DFT results

[DFT (r2SCAN)] Li2Cd2Zn (R-3m): enthalpy of formation = -0.2 eV atom⁻¹
[HSE06+D3] MgGeTe2 (R-3m): enthalpy of formation = -0.5 eV atom⁻¹
[optB86b-vdW] ZrBrCl₄ (P-1): enthalpy of formation = -1.7 eV atom⁻¹
[r2SCAN+rVV10] Rb₂CuSbCl₆ (Fm-3m): enthalpy of formation = -1.5 eV atom⁻¹
[DFT (r2SCAN)] D019 Mg₃Sn: enthalpy of formation = -0.1 eV atom⁻¹
[r2SCAN+rVV10] TlTe (thallium telluride) (Pm-3m): enthalpy of formation = -0.1 eV atom⁻¹; vs measured: TlTe (I4/mcm): formation enthalpy = -45 kJ/mol (at 298 K, by electromotive force measurements)
[DFT (r2SCAN)] Be₂B₂O₃ (I4₁/amd): enthalpy of formation = -1.9 eV atom⁻¹
[DFT (r2SCAN)] Sr-Pd compound SrPd (Fm-3m), no spin: enthalpy of formation = -0.4 eV atom⁻¹
[DFT (r2SCAN)] Li₂PtH₂ (lithium platinum hydride) (Immm): enthalpy of formation = -0.6 eV atom⁻¹
[DFT (r2SCAN)] LiInI (lithium indium iodide) (C2/m): enthalpy of formation = -0.8 eV atom⁻¹
[DFT (PBEsol)] ordered Mg₀.₂Hg₀.₈ (Im-3m): enthalpy of formation = 0.0 eV atom⁻¹; vs measured: MgHg4 (phase not stated): formation enthalpy = -17.3 kcal/mol
[r2SCAN+rVV10] Cs₃MgI₅ (cesium magnesium iodide) (I4/mcm): enthalpy of formation = -1.6 eV atom⁻¹
[hybrid DFT (HSE06)] Sr2La2P3H (R-3m): enthalpy of formation = -1.3 eV atom⁻¹
[r2SCANh] chalcopyrite CuGaS₂ (I-42d): enthalpy of formation = -0.8 eV atom⁻¹
[r2SCAN+rVV10] K₂TeI₂Cl₄ (C2/m): enthalpy of formation = -1.2 eV atom⁻¹
[DFT (PBEsol)] SrPo6Te2 (P4/nmm): enthalpy of formation = -0.3 eV atom⁻¹
[DFT (PBEsol)] NaY(CN₂)₂ (R-3m): enthalpy of formation = -0.7 eV atom⁻¹
[DFT (PBE)] MgRhAl2 (P42/mnm): enthalpy of formation = -0.6 eV atom⁻¹
[DFT (r2SCAN)] Cs-Au-Sn compound Cs₂AuSn₂ (C2/c): enthalpy of formation = -0.4 eV atom⁻¹
[DFT (r2SCAN)] Cs₂MoO₄ (cesium molybdenum oxide) (Pnma): enthalpy of formation = -2.3 eV atom⁻¹; vs measured: formation enthalpy = -1510 kJ/mol (298 K, thermochemical tables)
[DFT (r2SCAN)] Nb-Pt compound Nb₅Pt₃ (Pmn2₁): enthalpy of formation = -0.5 eV atom⁻¹
[DFT (r2SCAN)] Pd2CuZn (P4/mmm): enthalpy of formation = -0.4 eV atom⁻¹
[hybrid DFT (HSE06)] ZnGa₂As₂PH₃S (Cmc2₁): enthalpy of formation = -0.3 eV atom⁻¹
[DFT (PBEsol)] ScAl₃O₆ (scandium aluminum oxide) (P1): enthalpy of formation = -3.1 eV atom⁻¹
[DFT (PBEsol)] Pd-Ga-Al compound PdGaAl (Pnma): enthalpy of formation = -0.5 eV atom⁻¹
[DFT (r2SCAN)] Ce-Lu-Co compound CeLuCo₄ (F-43m): enthalpy of formation = -0.1 eV atom⁻¹
[DFT (PBEsol)] CsCl-type MgRh (Pm-3m): enthalpy of formation = -0.4 eV atom⁻¹
[DFT (r2SCAN)] CoRh₂H₈ (cobalt rhodium hydride) (P4/mmm): enthalpy of formation = 0.0 eV atom⁻¹
[DFT (r2SCAN)] Tl7PtSe8 (Fm-3m): enthalpy of formation = -0.3 eV atom⁻¹
[DFT (r2SCAN)] NaNbN2 (P21/c): enthalpy of formation = -1.0 eV atom⁻¹
[HSE06+D3] PbSnI₄ (lead tin iodide) (Pmm2): enthalpy of formation = -0.6 eV atom⁻¹
[r2SCAN+rVV10] Ac3GeBr3 (Pm-3m): enthalpy of formation = -1.6 eV atom⁻¹